Calculated properties

- WMoTe4 (P-6m2), (0001) plane strained biaxially by +1.5%: DFT (LDA) theoretical band gap 0.5 eV
- CdPb3O4 (P4mm): MACE-MPA-0+D3(BJ) (machine-learned potential) (remark: without LO-TO splitting) top optical phonon 493 cm⁻¹
- MgHgSe2 (R3m), (0001)-plane biaxial strain: +1.6%, cell clamped out of plane: DFT-PBE lowest optical phonon at the zone centre (negative if imaginary) 34.83 cm⁻¹
- ScTiN2 (P4/mmm), at p = 5 GPa: DFT-r2SCAN volume 10 Å³ per atom
- CuMnP (P4/nmm), uniaxial strain ∥ [100]: +2.4%: DFT-PBEsol net moment 0.0 μB per atom
- In2GaAlSb4 (Pmm2): DFT-PBEsol bulk modulus 47 GPa
- TaMo (Cmmm), +2.4% shear strain between [100] and [010]: DFT-PBE mean distance to the nearest neighbour 2.765 Å, shortest distance from Ta to its first shell of neighbours 2.765 Å, longest distance from Ta to its first shell of neighbours 2.870 Å
- GaBAsP (R3m), uniaxial strain ∥ [1-100]: +0.75%: rev-vdW-DF2 (remark: without LO-TO splitting) top optical phonon 698 cm⁻¹
- Al2BN3, sheet, biaxial strain ε_∥ = -1%: PBE+D3 ionization potential 5.3 eV
- GaAlN2 (P3m1), (0001) plane strained biaxially by +1.5%: DFT-PBE theoretical band gap 2.6 eV
- VBrCl (Cm), at p = 0.5 GPa: PBE+D3(BJ) net moment 0.0 μB per atom
- CsPbSnI5 (Fmmm): DFT-PBE density 5.100 g/cm³, mean distance to the nearest neighbour 3.221 Å, lattice constant a 12.94 Å, lattice constant b 12.95 Å, lattice constant c 16.98 Å, mean distance from the I site to its first shell of neighbours 3.216 Å
- face-centered cubic Ir, (111) plane strained biaxially by +0.75%: DFT (LDA) volume 14 Å³ per atom [measured: unstrained Ir (Fm-3m): volume = 14.15 Å³/atom (diffraction)]
- MoO3, sheet, +3% biaxial strain in its plane: PBE0@PBE theoretical smallest direct gap 5.331 eV
- Ba3ZnP2Se (P4/mmm): DFT-PBEsol theoretical smallest direct gap 0.685 eV
- ZrTiN2 (P4/mmm): DFT-PBEsol density of states within about 0.2 eV of the Fermi level 0.404 states/eV per atom, mean Fermi velocity 7.517 10⁵ m/s, shear modulus (Hill average) 173.4 GPa, Young's modulus (Hill average) 430.3 GPa, elastic constant C11 502.0 GPa, elastic constant C12 213.8 GPa
- Cs2Rb2Cl3Br (P4mm), (100) plane strained biaxially by -0.8%: DFT-PBE (remark: without LO-TO splitting) top optical phonon 131 cm⁻¹
- Ag5CuSn2 (Pmm2): DFT (LDA) (remark: doubtful: it includes the strain energy of another functional's geometry) energy of formation 0.1 eV per atom
- Au2WS4 (P-42m), +1.5% uniaxial strain along [110]: PBE+D3(BJ) lowest optical phonon at the zone centre (negative if imaginary) 35.91 cm⁻¹
- Ba2RuTaO6 (P4/mmm): MACE-MPA-0 (machine-learned potential) (remark: without LO-TO splitting) top optical phonon 615 cm⁻¹
- Cu4In3AlO8 (P2/m): MACE-MPA-0 (machine-learned potential) (remark: without LO-TO splitting) top optical phonon 675 cm⁻¹
- SnSi2Ge3 (Cm): DFT (LDA) energy relative to the Cm order with 44% unlike pairs 4.921 meV/atom
- FeCl2, sheet: DFT-PBEsol work function 5.4 eV
- AgAlTe2 (P4/mmm), at p = 1 GPa: DFT-PBE volume 25 Å³ per atom [measured: AgAlTe2 (I-42d) at ambient pressure: volume = 29.31 Å³/atom (diffraction)]